DFT results

Task: estimate the GGA-PBEsol result for Al3BN4 (P-43m) (at 6 GPa) (remark: without LO-TO splitting).
Answer: highest-frequency Γ mode without LO–TO splitting 776 cm-1

Task: estimate the GGA-PBEsol result for Li2InGaO4 (I-4) (at 6 GPa) (remark: without LO-TO splitting).
Answer: highest-frequency Γ mode without LO–TO splitting 663 cm-1

Q: What does MACE-MPA-0 (machine-learned potential) give for ordered Sc₀.₂Ga₀.₈N (I4̄m2, no. 119) (remark: without LO-TO splitting)?
A: The highest-frequency Γ mode without LO–TO splitting is 698 cm-1.

Task: estimate the r2SCAN+D3(BJ) result for Ga4Te3Se (P3m1) (at 1.5 GPa) (remark: without LO-TO splitting).
Answer: highest-frequency Γ mode without LO–TO splitting 301 cm-1

Q: What does GGA-PBEsol give for CdSTe₂Zn₂ (I4̄m2, no. 119) (+3% uniaxial deformation along [001], cell otherwise fixed) (remark: without LO-TO splitting)?
A: The highest-frequency Γ mode without LO–TO splitting is 249 cm-1.

Q: What does DFT-LDA give for AlN₃Sc₂ (Pmmm, no. 47) (remark: without LO-TO splitting)?
A: The highest-frequency Γ mode without LO–TO splitting is 746 cm-1.

Q: What does GGA-PBEsol give for chalcopyrite MgSiP2 (I-42d) (+1% uniaxial strain along [110]) (remark: without LO-TO splitting)?
A: The highest-frequency Γ mode without LO–TO splitting is 480 cm-1.

Q: What does vdW-DF-C09 give for CdPb2Se3 (P-3m1) (remark: without LO-TO splitting)?
A: The highest-frequency Γ mode without LO–TO splitting is 157 cm-1.

Task: estimate the r²SCAN result for ordered Sn₀.₁₂₅Si₀.₈₇₅ (I4̄2m, no. 121) (remark: without LO-TO splitting).
Answer: highest-frequency Γ mode without LO–TO splitting 506 cm-1

Q: What does GGA-PBEsol give for AlGa₆P₃Sb₄ (R3m, no. 160) (remark: without LO-TO splitting)?
A: The highest-frequency Γ mode without LO–TO splitting is 352 cm-1.

Task: estimate the r²SCAN result for KNa₂O₄P (I4̄2m, no. 121) (remark: without LO-TO splitting).
Answer: highest-frequency Γ mode without LO–TO splitting 1003 cm-1

Q: What does GGA-PBEsol give for cubic BZO (Pm3̄m, no. 221) (remark: without LO-TO splitting)?
A: The highest-frequency Γ mode without LO–TO splitting is 503 cm-1.
In the lab, it shows a highest zone-centre phonon of 516 cm⁻¹ (cubic perovskite, single crystal, infrared reflectivity with Kramers-Kronig analysis).

Task: estimate the vdW-DF2 result for AlNb (Fd3̄m, no. 227) (remark: without LO-TO splitting).
Answer: highest-frequency Γ mode without LO–TO splitting 275 cm-1

Task: estimate the HSE result for FeRuSc₂ (P4/mmm, no. 123) (remark: doubtful; without LO-TO splitting).
Answer: highest-frequency Γ mode without LO–TO splitting 317 cm-1

Q: What does HSE give for NbW5Ta2 (I4/mmm) (remark: without LO-TO splitting)?
A: The highest-frequency Γ mode without LO–TO splitting is 254 cm-1.

Q: What does optB86b-vdW give for A15 Cr₃Pt (Pm3̄n, no. 223) (remark: without LO-TO splitting)?
A: The highest-frequency Γ mode without LO–TO splitting is 251 cm-1.

Q: What does GGA-PBEsol give for PtS (P42/m) (remark: without LO-TO splitting)?
A: The highest-frequency Γ mode without LO–TO splitting is 447 cm-1.

Q: What does DFT-LDA give for BeHSbSr (P3m1, no. 156) (remark: without LO-TO splitting)?
A: The highest-frequency Γ mode without LO–TO splitting is 1487 cm-1.

Task: estimate the HSE result for Zn5S4Te (P3m1) (-1% uniaxial strain along [1-100]) (remark: without LO-TO splitting).
Answer: highest-frequency Γ mode without LO–TO splitting 340 cm-1

Task: estimate the GGA-PBEsol result for ordered Si₀.₅Ge₀.₅ (Amm2, no. 38) (strained +3% in shear between [100] and [001]) (remark: without LO-TO splitting).
Answer: highest-frequency Γ mode without LO–TO splitting 474 cm-1
In the lab, Si0.5Ge0.5 (diamond-type random alloy, Fd-3m) shows a highest zone-centre phonon of 490 cm⁻¹ (film, 300 K, Raman scattering).

Task: estimate the GGA-PBEsol result for GeIn₂N₄Zn (I4̄2m, no. 121) (remark: without LO-TO splitting).
Answer: highest-frequency Γ mode without LO–TO splitting 678 cm-1

Task: estimate the MACE-MPA-0 (machine-learned potential) result for CuAu-ordered CuInS2 (P-4m2) (remark: without LO-TO splitting).
Answer: highest-frequency Γ mode without LO–TO splitting 283 cm-1
Experiment gives CuInS2 (I-42d) a highest zone-centre phonon of 328 cm⁻¹ (infrared spectroscopy).

Task: estimate the r²SCAN result for ordered Cd₀.₅Hg₀.₂₅Mg₀.₂₅Te (Pmm2, no. 25) (remark: without LO-TO splitting).
Answer: highest-frequency Γ mode without LO–TO splitting 252 cm-1

Task: estimate the DFT-LDA result for ordered AgGaS₀.₅Te₁.₅ (C2, no. 5) (P = 1.5 GPa) (remark: without LO-TO splitting).
Answer: highest-frequency Γ mode without LO–TO splitting 334 cm-1